When cubic O3SnSr is calculated with PBEsol, the atomic volume is 13 A^3/atom. Experiment gives O3SnSr (Pnma) a volume of 13.07 Å³/atom (diffraction).

We ran PET-MAD-S 1.6 (machine-learned potential) on In2CTe (R3m) (+1.5% biaxial strain in the (0001) plane) and found that its atomic volume is 25 A^3/atom.

When AsIn3P2 (#119) is calculated with GFN1-xTB (tight binding), the atomic volume is 27 A^3/atom.

We ran PET-OMat-S (machine-learned potential) on the hafnium zirconium oxide HfZr3O8 (#38) (+1% biaxial strain in the (010) plane) and found that its atomic volume is 12 A^3/atom.

We ran PBEsol on As2O6Sr (#162) and found that its atomic volume is 13 A^3/atom.

When VGeO4 (I41md) is calculated with PBEsol, the atomic volume is 10 A^3/atom.

We ran PET-OMat-S (machine-learned potential) on C5GeSi5Sn (#156) (+1% biaxial strain in the (0001) plane) and found that its atomic volume is 13 A^3/atom.

When the scandium lead carbide Sc3PbC (#221) (+1.5% biaxial strain in the (001) plane) is calculated with PET-MAD-S 1.6 (machine-learned potential), the atomic volume is 19 A^3/atom.

When the zinc thallium gallium oxide ZnTlGaO4 (#160) (at 3 GPa) is calculated with PET-MAD-S 1.6 (machine-learned potential), the atomic volume is 12 A^3/atom.

We ran r2SCAN on the strontium calcium tin oxide Sr2CaSn3O9 (#123) (at 4.5 GPa) and found that its atomic volume is 13 A^3/atom.

When intermetallic W2Mo3 (#12) (+1% uniaxial strain along [001]) is calculated with PET-OMAD-S (machine-learned potential), the atomic volume is 16 A^3/atom.

When fluorite-type CoSi2 (#225) is calculated with PET-OMat-S (machine-learned potential), the atomic volume is 13 A^3/atom. Experimentally, CoSi2 (Fm-3m) has a volume of 12.87 Å³/atom (diffraction).

When the copper indium chloride CuInCl4 (#166) is calculated with PBE+D3(BJ), the atomic volume is 23 A^3/atom.

We ran PBE+D3(BJ) on AlAs2Cl2Nb (#10) (at 4 GPa) and found that its atomic volume is 19 A^3/atom.

We ran PBEsol on the hafnium cobalt germanide Hf4Co7Ge6 (#229) and found that its atomic volume is 14 A^3/atom.

We ran MACE-MPA-0+D3(BJ) (machine-learned potential) on the lead zirconium titanium oxide Pb2ZrTiO6 (#160) (-1% biaxial strain in the (0001) plane) and found that its atomic volume is 14 A^3/atom.